First-principles data

## Hf2Zr3Ir3H [P63/mcm]
a learned potential, quasi-harmonic to first order, on a structure that the potential relaxed and DFT didn't results
mean linear thermal expansion at 300 K by a learned potential: 9.3 10⁻⁶/K
mean linear thermal expansion from 300 to 1000 K by a learned potential: 10.0 10⁻⁶/K
mean Grüneisen parameter at 300 K by a learned potential: 2.21
thermal pressure coefficient at 300 K by a learned potential: 4.92 MPa/K
thermal expansion along a at 300 K by a learned potential: 5.7 10⁻⁶/K
thermal expansion along b at 300 K by a learned potential: 5.7 10⁻⁶/K

## ReCaH₈ [Imm2, #44]
r2SCAN meta-GGA results
volume: 8.2 Å³ per atom

## ZnNiC₄N₄ [P4₂/mcm, #132]
r2SCAN meta-GGA results
remark: without LO-TO splitting
highest zone-center phonon: 2273 cm⁻¹
measured: highest zone-centre phonon = 2214 cm⁻¹ (powder, Raman spectroscopy)

## IrCaRbH₆ [P6₃mc, #186]
r2SCAN meta-GGA results
electronic permittivity: 3.30
lowest optical vibration at Γ: 33 cm⁻¹
highest vibration at Γ, with the longitudinal shift: 2078 cm⁻¹
mean frequency of the polar vibrations: 116 cm⁻¹

## Cs2GeBrCl3 [Aem2]
r2SCAN+rVV10 results
lowest optical vibration at Γ: 28 cm⁻¹
highest vibration at Γ, with the longitudinal shift: 261 cm⁻¹

## Pt2In3 [P-3m1]
DFT (PBEsol) results
resistivity at 300 K of a square wire 8 nm wide: 24.0 μΩ cm

## CoAlV2O8 [Cm]
r2SCAN, of the electrons alone, at long wavelengths results
refractive index: 2.624
birefringence: 0.442

## CaB₂O₄(I)
HSE06 hybrid DFT results
magnetic moment: 0.00 μB per atom